Calculated properties

Calculations on a neutral Co-on-Mn antisite in tetragonal Al3 Co1 Mn2 (space group P4/mmm) (24-atom supercell, referenced to the pure elements) with PBEsol yield a formation energy E_f of -0.23 eV.
Calculations on MoSi2 (space group Pnma) with r2SCAN+SOC yield a cell volume per atom of 14.1 A^3/atom. When MoSi2 (I4/mmm) is measured, the volume is 13.42 Å³/atom (diffraction).
With r2SCAN, we obtain for the (10-10) surface of hexagonal Hf3 In3 Ti2 (space group P6_3/mcm) (14.2 Å thick film) an E_surf of 1.69 J/m^2.
With mBEEF, we obtain for a neutral Ni-on-Au antisite in trigonal Au2 Ni7 (space group P-31m) (cell size N_atoms = 27) (remark: doubtful: the cells may be in different spin or electronic states, so their differences needn't come from the stated change) a density of states within about 0.4 eV of the Fermi energy of 0.781 states/eV per atom, a spin polarization near the Fermi level of -63.90 %, a M_tot per cell of 18.61 μB and a maximum spin magnetic moment on a single atom of 0.984 μB.
Calculations on a thin (10-10)-oriented layer of Cu1 Rh3 Ti2 (~7 Å thick ({211} of the parent cubic lattice), outermost Cu replaced by Ag) with HSEsol yield a calculated bandgap of 0.00 eV.
With optB86b-vdW+SOC, we obtain for the (100) surface of tetragonal In1 Pu2 Rh2 (space group P4/mbm) (3.7 Å thick film) an electron work function of 3.38 eV.
With HSE06+D3, we obtain for a freestanding sheet of trigonal Br1 H1 I1 Y1 (space group P-3m1) (3 layers thick) a calculated lowest direct bandgap of 4.334 eV and a hole effective mass m_h* harmonically averaged over directions of 0.889 mₑ.
Calculations on the (100) surface of tetragonal Ge2 Ta1 Zr2 (space group P4/mbm) (3.5 Å thick film) with HSE06 yield a density of states within about 0.2 eV of the Fermi energy of 0.865 states/eV per atom.
With r2SCAN+D3(BJ), we obtain for an Al-for-Cd substitution in rhombohedral ordered Mg0.5Cd0.5I2 (space group R-3m) (1 out of 4) (remark: doubtful: the moment doesn't fit the electron count, so bands are partly filled on this k-mesh) a M_tot per cell of 0.778 μB and a maximum spin magnetic moment on a single atom of 0.359 μB.
With LDA, we obtain for monoclinic Ta1 Te6 Zr2 (space group C2/m) a density of states within about 0.2 eV of the Fermi energy of 0.487 states/eV per atom.
With PBEsol, we obtain for a Te-for-Br substitution in a sheet of Br2 Se1 Sr2 (1 out of 14) a VBM depth below vacuum of 6.13 eV.
Calculations on the (110) surface of cubic Ge1 Hf1 Ni1 (space group F-43m) (8.2 Å thick film) with vdW-DF3-opt2 yield a VBM depth below vacuum of 4.33 eV.
With PET-OMAD-S (machine-learned potential), we obtain for the (110) surface of tetragonal Ag5 Sc1 Y4 (space group P4/mmm) (9.9 Å thick film) an E_surf of 0.98 J/m^2.
With r2SCAN+SOC, we obtain for a Ca-for-Y substitution in monoclinic Cu1 Ru1 Y1 (space group C2/m) (1 out of 12) (remark: doubtful: it includes the strain energy of another functional's geometry) a substitution energy of 0.66 eV.
With PBEsol, we obtain for the (100) surface of Mg5Sc3 (space group I4/mmm) (7.5 Å film) an electron work function of 3.84 eV.
Calculations on the (110) surface of cubic In1 Rh1 Ru1 Ti1 (space group F-43m) (4.4 Å thick film) with HISS yield an electron work function of 4.59 eV.
Calculations on a Br-for-O substitution (2-fold site) in benitoite-type BaSi4O9 (1 out of 18) with r2SCAN+D3(BJ) yield a substitution energy of 7.24 eV.
Calculations on a thin (110)-oriented layer of Al4 Co5 Fe1 (about 8 Å thick, with zinc in place of the outermost aluminum) with vdW-DF2 yield a magnetic moment per atom of 0.53 μ_B/atom.
Calculations on the (11-20) surface of Fe2Ni5 (space group R-3m) (3.7 Å film) with PBEsol+DMFT yield a long-time d-shell moment in the paramagnet (maximum over sites) of 2.714 μB and a largest instantaneous d-shell moment m_inst of 2.875 μB.
With SevenNet-l3i5 (machine-learned potential), we obtain for monoclinic Ba1 Ca1 Sn2 Zn2 (space group Cm) (remark: doubtful: the cell and its end members may not have kept one structure) a ΔH_mix relative to CaZnSn (P63mc) and BaZnSn (P63mc) of -16.01 meV per atom.
With HISS+SOC, we obtain for the (100) surface of Mg2LaZn4 (space group I4/mmm) (6.9 Å film) an electron work function of 4.05 eV.
Calculations on the (010) surface of orthorhombic N2 Sc1 Ti2 (space group Immm) (6.2 Å thick film) with MS1 (remark: doubtful: it includes the strain energy of another functional's geometry) yield an E_surf of 1.76 J/m^2.
With r2SCAN, we obtain for Sb substituting for Cd in CdHg2ZnS4 (space group P3m1) (1 in 4) a substitution energy of 3.06 eV.
Calculations on a neutral Pd-on-Sn antisite in tetragonal Cu1 Pd2 Sn1 (space group P4/mmm) (cell size N_atoms = 32) with r2SCAN+SOC yield a density of states within about 0.4 eV of the Fermi energy of 0.326 states/eV per atom.
With MACE-MPA-0 (machine-learned potential), we obtain for a Ba-for-Sr substitution in cubic Au4 Sn1 Sr1 (space group F-43m) (1 out of 4) a substitution energy of 0.28 eV.
With PET-OMat-S (machine-learned potential), we obtain for tetragonal Ca1 Mg1 P4 Si2 (space group I-4) a lowest optical phonon frequency at Γ (imaginary shown as negative) of 93.44 cm-1.
With HISS, we obtain for the (010) surface of orthorhombic Ag1 Cu5 (space group Cmmm) (10.9 Å thick film) a calculated bandgap of 0.00 eV.
Calculations on KTlLiRhF6 (space group F-43m) with GW (G0W0 from PBE) yield a calculated bandgap of 4.89 eV.
Calculations on Ir substituting for Co (12-fold site) in Co4N (space group Pm-3m) (1 in 32) with r2SCAN yield a substitution energy of 0.24 eV.
Calculations on the (100) surface of tetragonal In2 Pd1 (space group I4/mcm) (13.1 Å thick film) with BLYP yield a density of states within about 0.2 eV of the Fermi energy of 0.420 states/eV per atom.
With HSE06+D3(BJ), we obtain for monoclinic O5 Se1 Ti1 Zr1 (space group Pm) (remark: doubtful) a calculated bandgap of 0.25 eV.
Calculations on the (11-20) surface of trigonal P1 S2 Y3 (space group P-3m1) (7.8 Å thick film) with r2SCAN yield an average nearest-neighbor distance ⟨d_NN⟩ of 2.715 Å, a slab thickness between the outermost nuclei of 6.194 Å and a closest atom–atom distance of 2.661 Å.